Computed values

At the rev-vdW-DF2 level, h-boron nitride ((0001) in-plane biaxial strain of +2.4%, no out-of-plane cell relaxation) (remark: doubtful) shows a hole mass (harmonic mean over directions) of 0.964 m_e. At the DFT (PBE) level, rhombohedral Fe-Cu-Sn compound Fe6CuSn4 [R-3m] shows a density of states within about 0.4 eV of the Fermi level of 0.623 states/eV per atom, a spin polarisation near the Fermi level of -25.19 % and a largest spin moment on one atom of 2.109 μB. According to r2SCAN meta-GGA, an isolated sheet of vanadium pentoxide (V2O5) has an electron affinity of 6.7 eV. According to PET-OMAD-S (machine-learned potential), monoclinic nickel cobalt boride NiCoB2 [P21/m] (-1.5% axial strain in the [100] direction) has a volume of 8 Å³/atom. According to DFT (PBEsol), monoclinic tin silicide Sn3Si2 [Cm] has an energy of formation of 0.1 eV/atom. According to DFT (PBE), tetragonal GaHgSeTe [P4/mmm] has a density of 7.798 g/cm³, a mean distance to the nearest neighbour of 2.930 Å, a lattice constant a of 4.163 Å, a lattice constant c of 5.860 Å and a mean distance from the Hg site to its 6 nearest neighbours of 2.939 Å. According to DFT (PBEsol), HfNF [F-43m] (-2.4% uniaxial strain along [111]) has a static permittivity of 29. According to DFT-LDA, rhombohedral titanium iron oxide TiFeO3 [R3c] (remark: not the ground state) has a density of states within about 0.2 eV of the Fermi level of 0.537 states/eV per atom, a spin polarisation near the Fermi level of -66.26 % and a largest spin moment on one atom of 3.480 μB. When TiFeO3 (R-3) is measured, the ordered moment is 4 μB (for Fe, approximate, neutron diffraction). At the DFT (PBEsol) level, monoclinic GeSn2C3 [C2/m] shows an energy of formation of 0.9 eV/atom. At the rigid-ion Morse (force field) level, rhombohedral magnesium metagermanate (MgGeO3) [R32] ((11-20) plane strained biaxially by -0.8%) shows a volume of 10 Å³/atom. In the lab, unstrained MgGeO3 (C2/c) shows a volume of 10.88 Å³/atom (293 K, diffraction). According to rev-vdW-DF2, rhombohedral ScInAsCl [R3m] (at 2 gigapascals) has a mean electron mass of 1.21 m_e. According to PET-OMAD-S (machine-learned potential), hexagonal lutetium monosulfide (LuS) [P63/mmc] has an energy of formation of -1.8 eV/atom. As measured, LuS (Fm-3m) has a formation enthalpy of -416.6 kJ/mol (powder, 298 K, Knudsen effusion mass spectrometry with Gibbs-Duhem integration). At the PET-OMAD-S+D3(BJ) (machine-learned potential) level, SnSi5C6 [P3m1] shows a lowest optical phonon at the zone centre (negative if imaginary) of 85.22 cm⁻¹. At the rSCAN level, NiSc [Pm-3m] shows a density of states within about 0.2 eV of the Fermi level of 0.620 states/eV per atom and a mean Fermi velocity of 6.483 10⁵ m/s. According to GFN1-xTB (tight binding), trigonal titanium dioxide (TiO2) [P3221] ((0001) plane strained biaxially by +0.75%) (remark: doubtful) has a hole mass (harmonic mean over directions) of 2.652 m_e. Measurements on unstrained TiO2 (anatase, I41/amd) find a hole mass of 0.8 m_e. According to DFT (PBE), a sheet of PbSnO2 (+2% biaxial strain in its plane) (remark: doubtful) has an electron affinity of 3.2 eV.